{"formula": "monoclinic MnCoSb₂As₂", "sg": "Pm, #6", "case": "+1.8% shear strain between [010] and [001]", "xc": "DFT-PBE", "magnetic moment [μB/atom]": 0.34}
{"formula": "orthorhombic HfTaTi₂Si₄", "sg": "Pmmm, #47", "xc": "DFT-r2SCAN", "formation energy [eV/atom]": -0.41}
{"formula": "cubic CsI", "sg": "Pm3̄m, #221", "case": "on the lattice of TlI", "xc": "B3LYP", "theoretical smallest direct gap [eV]": 5.261, "measured": "CsI (B2 (CsCl type), Pm-3m): band gap 6.4 eV (at zero pressure)"}
{"formula": "MoTiCN", "sg": "P4/mmm", "xc": "PET-OMat-S (machine-learned potential)", "lowest optical phonon at the zone centre (negative if imaginary) [cm⁻¹]": 76.39}
{"formula": "lisitsynite (KBSi₂O₆)", "case": "+3% uniaxial strain along [001]", "xc": "PET-OMat-S+D3(BJ) (machine-learned potential)", "volume [Å³/atom]": 12.6, "measured": "unstrained KBSi2O6 (P212121): volume 12.23 Å³/atom (diffraction)"}
{"formula": "rhombohedral InSnPBr", "sg": "R3m, #160", "xc": "optB88-vdW", "density of states within about 0.2 eV of the Fermi level [states/eV per atom]": 0.461, "mean Fermi velocity [10⁵ m/s]": 4.665, "shear modulus (Hill average) [GPa]": 12.47, "Young's modulus (Hill average) [GPa]": 32.75, "elastic constant C11 [GPa]": 53.52, "elastic constant C12 [GPa]": 17.37}
{"formula": "orthorhombic MnCoNi₂", "sg": "Pmmm, #47", "case": "+0.5% uniaxial strain along [001]", "xc": "DFT-PBEsol", "magnetic moment [μB/atom]": 0.00}
{"formula": "rhombohedral ScAuH₂F₂", "sg": "R3m, #160", "case": "at 1.5 GPa", "xc": "PBE+D3(BJ)", "change in volume [%]": -4.287}